Task: estimate the hybrid DFT (HSE06) result for a film with its surfaces parallel to the (111) planes of GaMg3 (around 12 angstroms thick, outermost gallium swapped out for aluminum).
Answer: computed electronic band gap 0.0 eV

Q: What does hybrid DFT (HSE06) give for the IrCs4O4(010) surface [C2/m, No. 12] (slab thickness = 6.7 Å)?
A: The computed electronic band gap is 1.5 eV.

Q: What does HISS give for the (100) surface of PdAu2Zn6 [C2/m] (8.3 Å film)?
A: The computed electronic band gap is 0.0 eV.

Task: estimate the HSE12 result for the (11-20) surface of Zn5SSe3Te [R3m] (8.0 Å film).
Answer: computed electronic band gap 3.0 eV

Task: estimate the hybrid DFT (HSE06) result for the AlIn2N3(100) surface [I-4m2, No. 119] (slab thickness = 8.4 Å).
Answer: computed electronic band gap 1.6 eV

Q: What does HSE06+D3(BJ) give for Sn2Se3 (tin sesquiselenide) [P-3m1, No. 164]?
A: The computed electronic band gap is 0.0 eV.

Q: What does DFT-LDA give for YMg3Ca2 [P4/mmm, No. 123]?
A: The computed electronic band gap is 0.0 eV.

Q: What does hybrid DFT (HSE06) give for the Ir4BaSi4(001) surface [I4/m, No. 87] (slab thickness = 4.1 Å)?
A: The computed electronic band gap is 0.0 eV.

Task: estimate the hybrid DFT (HSE06) result for the (100) surface of Ni5O8 [C2/m] (13.5 Å film) (remark: not the ground state).
Answer: computed electronic band gap 2.0 eV

Q: What does HISS give for the AlLiRb2H6(110) surface [Fm-3m, No. 225] (slab thickness = 11.3 Å)?
A: The computed electronic band gap is 3.7 eV.

Task: estimate the BEEF-vdW result for the NiSrGe2(11-20) surface [R-3m, No. 166] (slab thickness = 6.0 Å).
Answer: computed electronic band gap 0.0 eV

Task: estimate the DFT (r2SCAN) result for Sn4AuNi2 [R-3m, No. 166].
Answer: computed electronic band gap 0.0 eV

Q: What does r2SCAN+SOC give for the Sn6GaBa2(110) surface [Fm-3m, No. 225] (slab thickness = 14.4 Å)?
A: The computed electronic band gap is 0.0 eV.

Task: estimate the DFT (r2SCAN) result for PdCoAs6 [C2/m, No. 12].
Answer: computed electronic band gap 0.0 eV

Task: estimate the hybrid DFT (HSE06) result for the Pt4Fe(100) surface [I4/m, No. 87] (slab thickness = 12.2 Å).
Answer: computed electronic band gap 0.0 eV

Task: estimate the hybrid DFT (HSE06) result for the ZrScP2(11-20) surface [R-3m, No. 166] (slab thickness = 5.5 Å).
Answer: computed electronic band gap 0.0 eV

Task: estimate the HSEsol result for the vacancy-ordered double perovskite cesium zirconium chloride(110) surface (slab thickness = 14.6 Å).
Answer: computed electronic band gap 5.0 eV
As measured, Cs2ZrCl6 (Fm-3m) has an optical gap of 4.77 eV (nanostructure, UV-visible absorption onset).

Task: estimate the hybrid DFT (HSE06) result for CdSn5Te3Se3 [P1, No. 1] (remark: doubtful: the cells may differ in a second way, such as a distortion that only some of them made, so their differences needn't come from the stated change).
Answer: computed electronic band gap 0.7 eV

Q: What does hybrid DFT (HSE06) give for the AlCu4WTi2(010) surface [P21/m, No. 11] (slab thickness = 5.0 Å)?
A: The computed electronic band gap is 0.0 eV.

Task: estimate the DFT (r2SCAN) result for the Ir3Nb(0001) surface [P63/mmc, No. 194] (slab thickness = 8.9 Å).
Answer: computed electronic band gap 0.0 eV

Q: What does hybrid DFT (HSE06) give for Al2In2BAs3P2 [Cm, No. 8]?
A: The computed electronic band gap is 1.0 eV.

Task: estimate the MS-B86bl result for Al2Ga3N2P3 [I-4m2, No. 119].
Answer: computed electronic band gap 0.2 eV

Task: estimate the HSEsol result for IrSiTe [P21/c].
Answer: computed electronic band gap 1.6 eV

Q: What does HSE12 give for the ordered In0.2Ga0.4Al0.4N(110) surface [I4mm, No. 107] (slab thickness = 6.4 Å)?
A: The computed electronic band gap is 1.7 eV.